DFT results

2H delafossite CuGaO$_{2}$ | PBE0 | calculated energy gap 2.92 eV [measured: CuGaO2 (delafossite): optical gap = 3.6 eV (direct absorption edge)]
CrSi (F$\bar{4}$3m) | MACE-MPA-0 (machine-learned potential) | E$_{f}$ 1.00 eV atom⁻¹ [measured: CrSi (P213): formation enthalpy = -0.275 eV/atom (298 K)]
rock-salt AgBr (Fm-3m), -0.5% biaxial strain in the (111) plane | GFN1-xTB (tight binding) (remark: without LO-TO splitting) | top zone-centre optical mode 68 cm-1 [measured: unstrained AgBr (Fm-3m): highest zone-centre phonon = 85 cm⁻¹ (25 K, far-infrared reflection)]
NbSb$_{2}$ (C2/m), -2.4% isotropic strain within the (010) plane | PET-OMAD-S (machine-learned potential) | volume per atom 21.6 Å³/atom [measured: unstrained NbSb2 (C2/m): volume = 22.25 Å³/atom (130 K, diffraction)]
CuPt-ordered Ga2PAs (R3m) | PBEsol+D3(BJ) | volume per atom 21.2 Å³/atom
Sr$_{3}$TiRuO$_{7}$ (I4mm), -4.5% isotropic strain within the (110) plane | r²SCAN+rVV10 (remark: doubtful) | highest spin moment of any atom 1.403 Bohr magnetons
Cu (I4/mmm), at a pressure of 9 GPa | GGA-PBE | volume per atom 11.4 Å³/atom [measured: Cu (Fm-3m) at ambient pressure: volume = 11.50 Å³/atom (diffraction)]
Al$_{6}$Sb$_{5}$As (Pm), uniaxial strain ∥ [100]: -1.5% | GGA-PBEsol | volume per atom 28.0 Å³/atom
SrHfO$_{3}$ (P4/mbm) | GGA-PBEsol | E − E(Pnma) 13.76 meV per atom
YPtIn (P$\bar{6}$2m) | WC | E$_{f}$ -1.02 eV atom⁻¹
La$_{8}$Co$_{4}$O$_{17}$ (C2) | PBE+U | total magnetic moment per atom 0.34 μB per atom
V$_{2}$SiN (P4/mmm) | TPSS (remark: not the ground state) | total magnetic moment per atom 0.16 μB per atom